- Ba3GeO in Pnma, +3.6% shear strain between [001] and [100]: GW (G0W0 from r2SCAN) calculated VBM–CBM gap 0.61 eV; vs observed: unstrained Ba3GeO (orthorhombic inverse perovskite, Pnma): band gap = 0.58 eV (ceramic, 300 K, diffuse reflectance)
- AgAu3Al4O8 in Imm2: mBJ electron band mass 0.62 m₀
- La2Sc2HfZrPt4 in C222, +4.5% shear strain between [100] and [001]: r2SCAN avg. NN distance rNN 2.820 Å, distance from platinum to the closest atom in its first coordination shell 2.649 Å, distance from platinum to the furthest atom in its first coordination sphere 2.739 Å
- MgCd4Zn2Te7 in Imm2: r2SCAN electron band mass 0.11 m₀
- MgPb3S4 in C2/m: AK13 reciprocal of the direction-averaged inverse hole effective mass 0.317 m₀
- δ-GaSe in P63mc, +2.4% uniaxial strain along [1-100], other dimensions held: HSE06+D3 avg. NN distance rNN 2.459 Å, distance from selenium to the closest atom in its first coordination shell 2.467 Å, distance from selenium to the furthest atom in its first coordination sphere 2.484 Å
- Nb2Co7 in C2/m, +1.6% biaxial strain in the (100) plane, other dimensions held: r2SCAN electronic density of states near the Fermi level (within about 0.2 eV) 1.158 states/eV per atom, near-EF spin polarization -49.60 %, maximum spin magnetic moment on a single atom 1.657 μB
- Y2AgCd in P4/mmm, +3.6% biaxial strain in the (001) plane: MACE-MPA-0 (machine-learned potential) total energy per atom referenced to zero strain 14.95 meV atom⁻¹, average in-plane normal stress (+ tensile, − compressive) 2.669 GPa
- ordered Rb0.5Li0.5HBrCl in C2, C2 order with 67% unlike pairs: r2SCAN mean atomic volume 25.5 A^3/atom
- ordered Sn0.5Ge1.5O3 in R3: rev-vdW-DF2 elastic modulus C33 22.87 GPa, elastic modulus C44 6.99 GPa, Poisson's ratio (Voigt–Reuss–Hill average) 0.266
- TaCoCu2Al4 in P4/mmm: MACE-MPA-0 (machine-learned potential) (remark: doubtful: it relaxed to a cell whose proportions differ from the given one's by over 8%) K0 151 GPa
- Cu2HgSiO4 in Pmn21, -0.75% uniaxial strain along [010]: optB88-vdW mean atomic volume 12.3 A^3/atom
- corundum-type Mg4Ta2O9 in P-3c1, -0.75% biaxial strain in the (0001) plane: MACE-MPA-0 (machine-learned potential) total energy per atom referenced to zero strain 1.292 meV atom⁻¹, average in-plane normal stress (+ tensile, − compressive) -2.495 GPa
- gamma′-NbCo3, -0.8% uniaxial strain along [001]: SCAN calculated VBM–CBM gap 0.00 eV
- SnGe5Se5Te in P2/m, at 3 GPa: AM05 spectral reflectance at 589 nm 76.73 %, n at 589 nm 3.628, extinction coefficient k at 589 nm 6.399, n at 193 nm 1.422, extinction coefficient k at 193 nm 1.822
- ordered ZnSe0.5S0.5 in P-4m2: HSE06 calculated direct band gap 2.679 eV, reciprocal of the direction-averaged inverse hole effective mass 0.370 m₀
- MoTe2 in P-6m2, at 2 GPa: HSE06 calculated VBM–CBM gap 1.10 eV; vs observed: MoTe2 (2H, P63/mmc) at ambient pressure: band gap = 0.88 eV (300 K, infrared measurement at ambient conditions)
- SiI3 in R-3: vdW-DF2 calculated VBM–CBM gap 2.20 eV
- HfPdSi in Pnma, -1.5% biaxial strain in the (001) plane: r2SCAN total energy per atom referenced to zero strain 7.833 meV atom⁻¹, average in-plane normal stress (+ tensile, − compressive) -5.309 GPa
- InBr in Cmcm, -4.5% biaxial strain in the (010) plane, other dimensions held: LDA minimum optical phonon frequency ω_min at the Γ point (imaginary modes negative) 28.64 cm^-1
- ordered Sc0.25Ga0.25Al0.5N in Pm, Pm order with 62% unlike pairs: SevenNet-l3i5 (machine-learned potential) total energy with respect to the Pm configuration with 46% unlike-atom pairs -21.97 meV atom⁻¹
- NaCaTlSi in F-43m: PBEsol formation energy from the elements -0.15 eV per atom
- Ca3ZnO4 in Amm2: PBEsol extinction coefficient k at 193 nm 0.965
- Cr3Co in Pm-3n: r2SCAN net magnetization 0.69 Bohr magnetons per atom